{"formula": "Ba9Ca17CrO27", "sg": "Cm, no. 8", "xc": "r2SCAN0", "mean atomic volume [Å^3/atom]": 16}
{"formula": "Ta4Nb2W3", "sg": "P-3m1", "xc": "DFT (r2SCAN)", "mean atomic volume [Å^3/atom]": 17}
{"formula": "BaGe3O4", "sg": "P-62c", "xc": "DFT (r2SCAN)", "mean atomic volume [Å^3/atom]": 17}
{"formula": "PbZnSiO4", "sg": "Pna2_1, no. 33", "experimental value": "volume 14.13 Å³/atom (diffraction)", "xc": "DFT (r2SCAN)", "mean atomic volume [Å^3/atom]": 14}
{"formula": "Cs2SnP2", "sg": "Ibam", "xc": "hybrid DFT (HSE06)", "mean atomic volume [Å^3/atom]": 38}
{"formula": "Ca48TiGe7O64", "sg": "Fm-3m, no. 225", "xc": "DFT (r2SCAN)", "mean atomic volume [Å^3/atom]": 14}
{"formula": "Nd2MgNi2", "sg": "P4/mbm, no. 127", "xc": "DFT (r2SCAN)", "mean atomic volume [Å^3/atom]": 22}
{"formula": "BiSbO4", "sg": "I4_1/a, no. 88", "experimental value": "BiSbO4 (C2/c): volume 12.86 Å³/atom (293 K, diffraction)", "xc": "DFT (r2SCAN)", "mean atomic volume [Å^3/atom]": 14}
{"formula": "CaAg4MgS4", "sg": "P-3m1, no. 164", "xc": "DFT (r2SCAN)", "mean atomic volume [Å^3/atom]": 20}
{"formula": "Sc3SnC", "sg": "Pm-3m", "xc": "r2SCAN+rVV10", "mean atomic volume [Å^3/atom]": 18}
{"formula": "Ca2MgPt3", "sg": "R-3m", "xc": "DFT (r2SCAN)", "mean atomic volume [Å^3/atom]": 19}
{"formula": "PbZn31O16Se16", "sg": "C2, no. 5", "xc": "r2SCANh", "mean atomic volume [Å^3/atom]": 17}
{"formula": "triclinic Ag2Mo2O7", "experimental value": "volume 13.36 Å³/atom (diffraction)", "xc": "DFT (r2SCAN)", "mean atomic volume [Å^3/atom]": 13}
{"formula": "K3Ca2Cl7", "sg": "I4/mmm, no. 139", "xc": "r2SCAN+rVV10", "mean atomic volume [Å^3/atom]": 31}
{"formula": "Ce3GeO8", "sg": "I-42m", "xc": "DFT (r2SCAN)", "mean atomic volume [Å^3/atom]": 13}
{"formula": "MgZnSi2P4", "sg": "I-4", "xc": "DFT (r2SCAN)", "mean atomic volume [Å^3/atom]": 20}
{"formula": "Hf3ZrO8", "sg": "P-1, no. 2", "xc": "hybrid DFT (HSE06)", "mean atomic volume [Å^3/atom]": 12}
{"formula": "Hf15ReO32", "sg": "P1, no. 1", "xc": "DFT (r2SCAN)", "mean atomic volume [Å^3/atom]": 11}
{"formula": "SnO(SO4)", "sg": "C2/c, no. 15", "xc": "r2SCANh", "mean atomic volume [Å^3/atom]": 13}
{"formula": "Ga16Mo7SeO48", "sg": "Fmmm, no. 69", "xc": "r2SCANh", "mean atomic volume [Å^3/atom]": 10}
{"formula": "Fe5Ga", "sg": "Cmmm, no. 65", "xc": "DFT (r2SCAN)", "mean atomic volume [Å^3/atom]": 12}
{"formula": "YMoN2", "sg": "P6_3/mmc, no. 194", "case": "without spin polarization", "xc": "DFT (r2SCAN)", "mean atomic volume [Å^3/atom]": 12}
{"formula": "Ca2NiPtP2", "sg": "Pmc2_1, no. 26", "xc": "DFT (r2SCAN)", "mean atomic volume [Å^3/atom]": 19}
{"formula": "P2Te3", "sg": "R-3m, no. 166", "xc": "r2SCAN+D4", "mean atomic volume [Å^3/atom]": 26}
{"formula": "Ca7AlMo8O32", "sg": "P1", "xc": "DFT (r2SCAN)", "mean atomic volume [Å^3/atom]": 13}
{"formula": "AgIn3As2Se2", "sg": "P-4m2, no. 115", "xc": "hybrid DFT (HSE06)", "mean atomic volume [Å^3/atom]": 28}
{"formula": "Co3Ga2", "sg": "P4/mmm", "xc": "DFT (r2SCAN)", "mean atomic volume [Å^3/atom]": 12}
{"formula": "Ta5Nb5W2", "sg": "C2/m", "xc": "DFT (r2SCAN)", "mean atomic volume [Å^3/atom]": 18}
{"formula": "ErCuS2", "sg": "Pnma, no. 62", "experimental value": "volume 20.58 Å³/atom (diffraction)", "xc": "r2SCAN+rVV10", "mean atomic volume [Å^3/atom]": 20}
{"formula": "La24Ti7SbO48", "sg": "Cm, no. 8", "xc": "hybrid DFT (HSE06)", "mean atomic volume [Å^3/atom]": 16}
{"formula": "double perovskite Ba2NiWO6", "experimental value": "volume 13.11 Å³/atom (diffraction)", "xc": "r2SCAN+U", "mean atomic volume [Å^3/atom]": 13}
{"formula": "TiMoN2", "sg": "Pmmn, no. 59", "xc": "hybrid DFT (HSE06)", "mean atomic volume [Å^3/atom]": 9}